Crystal & Space group & Case & Functional & Result & experiment \\
\hline
Ti4Ni4Ge7 & I4/mmm & - & DFT (r2SCAN) & modulus of elasticity in shear 86 GPa; modulus of elasticity in tension 219 GPa & - \\
low-temperature Al$_{11}$Mn$_{4}$ & - & (01$\bar{1}$) slab & DFT (r2SCAN) & E$_{vac}$ − E$_{F}$ 4.36 eV & - \\
ZnNi3B4O10 & P1 & - & r2SCAN+U & modulus of elasticity in shear 58 GPa; modulus of elasticity in tension 153 GPa & - \\
SrBa$_{2}$SeO$_{6}$ & No. 225 & - & r2SCAN+rVV10 & volume per atom 14.5 A^3/atom & - \\
CaLi$_{2}$SiSe$_{4}$ & No. 121 & - & DFT (r2SCAN) & enthalpy of formation -1.33 eV atom⁻¹ & - \\
CdLi$_{2}$O$_{2}$ & No. 164 & - & AFQMC on cohesion (with the RPA's size correction) & auxiliary-field QMC cohesive energy E$_{coh}$ 3.71 eV atom⁻¹; correlation fraction of the cohesive energy (E$_{coh}$^corr/E$_{coh}$) 41 % & - \\
α-Sn$_{2}$P$_{2}$O$_{7}$ & - & - & DFT (r2SCAN) & volume per atom 15.5 A^3/atom & Sn2P2O7 (P-1): volume = 15.01 Å³/atom (93 K, diffraction) \\
Ni$_{2}$GdB$_{2}$ & No. 15 & - & r2SCAN+DMFT at 600 K with a fixed double counting, paramagnetic & energy gap from paramagnetic DMFT 0.0 eV; m*/m$_{DFT}$ from DMFT 1.11; DMFT Sommerfeld coefficient per mole of formula units 5.5 mJ/(mol K²); largest DMFT instantaneous on-site magnetic moment (z component) 1.04 μ_B; max. long-lived local moment m$_{z}$ (DMFT, PM phase) 0.05 μ_B & - \\